Simulation summary

According to r2SCAN, ordered Rb2Se0.5Te0.5 (R-3m) (remark: doubtful) has a harmonic mean of the directional hole effective masses of 2.691 m_0. At the PBEsol level, ordered LaP0.25As0.25Sb0.5 (P2/m) (under uniaxial strain of +0.5% in the [001] direction) shows a density of states within about 0.2 eV of the Fermi energy of 0.151 states/eV per atom, a strain energy of 0.195 meV/atom and a uniaxial stress (tension positive) of 0.370 GPa. At the LMBJ level, ordered PbSnSeTe0.5S0.5 (Cm) (under uniaxial strain of -0.8% in the [010] direction) shows a calculated minimum vertical band gap of 0.661 eV. According to r2SCAN, Ag2HgSnS4 (I-42m) (under uniaxial strain of -0.5% in the [001] direction) has an avg. transverse strain ε_T of 0.212 %. According to PBEsol, Ag3NO3S (R3c) has an ε(0) of 8.3. According to HSE12s, NbZrTa2Ge2 (I4mm) has a calculated E_g of 0.00 eV. At the HISS level, Fe6Al3VSi2 (Cmmm) shows a density of states within about 0.4 eV of the Fermi energy of 0.268 states/eV per atom. At the PBEsol level, boron subphosphide (R-3m) (pressurized to 5 GPa) shows a harmonic mean of the directional hole effective masses of 0.726 m_0. At the HSEsol+SOC level, ordered Ga0.75Al0.25N (R3m) shows a volume of 10.9 Å3/atom. At the PET-OMat-S (machine-learned potential) level, ordered W0.5Mo0.5GeSi (Amm2) shows a lowest Γ-point phonon frequency excluding acoustic modes (imaginary reported as negative) of 140.5 cm-1. According to HSE06, BaAl2Se2Te2 (Cccm) has a calculated E_g of 2.91 eV. According to HSE06, Bi2In2S5O (P1) ((010) in-plane biaxial strain of -0.75%) has a calculated minimum vertical band gap of 2.437 eV. According to PET-OMat-S (machine-learned potential), In3Al4P4Sb3 (R3m) has a G_H of 20.82 GPa, an aggregate Young's modulus Y (VRH) of 55.07 GPa, an elastic tensor component C11 of 75.72 GPa, an elastic tensor component C12 of 30.35 GPa, an elastic tensor component C13 of 38.53 GPa and an elastic tensor component C33 of 108.0 GPa. According to SevenNet-0+D3(BJ) (machine-learned potential), C4O6 (P2_1/c) (remark: doubtful: it relaxed to a cell whose proportions differ from the given one's by over 8%) has a formation energy of -0.75 eV per atom. At the PBEsol level, ordered Cs0.5K0.5SbS0.5Se1.5 (P1) ((001) in-plane biaxial strain of -2.25%) shows a calculated E_g of 1.40 eV. At the PBEsol level, PbCd3TeSSe2 (Cm) shows a volume of 29.4 Å3/atom. At the PET-OMat-S (machine-learned potential) level, CdBeSSe (P3m1) shows an elastic tensor component C44 of 16.44 GPa, a Poisson's ratio (Hill) of 0.335, a polycrystalline longitudinal elastic wave velocity v_l of 4.435 km s⁻¹, a transverse sound velocity v_t of the polycrystalline aggregate of 2.211 km s⁻¹ and a Debye temperature Θ_D from the average sound velocity of 265.2 K. According to HSE06, ordered Cd0.25Zn0.75S0.75Te0.25 (P3m1) (under uniaxial strain of +0.75% in the [1-100] direction) has a calculated E_g of 1.11 eV. At the LDA+SOC level, Heusler YCu2In shows a volume of 16.9 Å3/atom. When it is measured, the volume is 17.98 Å³/atom (diffraction). At the r2SCAN level, Y2InAl (Amm2) shows a volume of 26.9 Å3/atom. According to HSE06, rhombohedral lanthanum ferrite (pressurized to 7.5 GPa) has a net magnetization of 1.00 μB/atom. As measured, LaFeO3 (orthorhombic perovskite, Pnma) at ambient pressure has a saturation moment per atom of 0.0088 μB (single crystal, in a saturating field, weak ferromagnetic moment of canted antiferromagnet, bulk). At the PET-OMat-S (machine-learned potential) level, TiIr7 (Fm-3m) ((001) in-plane biaxial strain of +2%) shows a strain energy of 18.34 meV/atom and an average of the two in-plane principal stresses (tension taken as positive) of 9.794 GPa. According to MACE-MPA-0 (machine-learned potential), LiYPtSi (F-43m) has a polycrystalline longitudinal elastic wave velocity v_l of 4.498 km s⁻¹, a transverse sound velocity v_t of the polycrystalline aggregate of 2.077 km s⁻¹ and a Debye temperature Θ_D from the average sound velocity of 271.7 K. At the PET-OMat-S (machine-learned potential) level, TiNiPd2 (P4/mmm) shows a K_0 of 181 GPa. According to revTPSS, ordered MgSe0.5Te0.5 (I-42d) (pressurized to 3 GPa) has a calculated E_g of 2.87 eV. At the LDA level, hexagonal close-packed aluminum (under uniaxial strain of -1.6% in the [0001] direction) shows a lowest Γ-point phonon frequency excluding acoustic modes (imaginary reported as negative) of 154.9 cm-1. At the HSE06 level, thorium nitride bromide (P4/nmm) (remark: doubtful: it relaxed to a cell whose proportions differ from the given one's by over 8%) shows a lowest Γ-point phonon frequency excluding acoustic modes (imaginary reported as negative) of 62.32 cm-1. According to PBEsol, LiKO (R3m) has an elastic tensor component C11 of 82.91 GPa, an elastic tensor component C12 of 22.56 GPa, an elastic tensor component C13 of 15.31 GPa, an elastic tensor component C33 of 89.32 GPa and an elastic tensor component C44 of 0.42 GPa. At the PBEsol level, ordered AlAs0.8Sb0.2 (I-4m2) shows a Debye temperature Θ_D from the average sound velocity of 354.5 K. At the PBEsol level, ordered Fr3OI0.5Br0.5 (P-6m2) shows a calculated E_g of 1.35 eV. At the r2SCAN+D3(BJ) level, LiIrO2 (R-3m) shows a lowest Γ-point phonon frequency excluding acoustic modes (imaginary reported as negative) of 73.41 cm-1, an average high-frequency dielectric constant of 5.873, a polarization-averaged long-wavelength refractive index of 2.424 and a signed birefringence (n_ε − n_ω) of -0.684. According to PET-OMat-S+D3(BJ) (machine-learned potential), Cd3ZnTe4 (Amm2) (+3% uniaxial strain along [100], other dimensions held) (remark: without LO-TO splitting) has a highest phonon wavenumber at q = 0 (without LO–TO splitting) of 160 cm-1.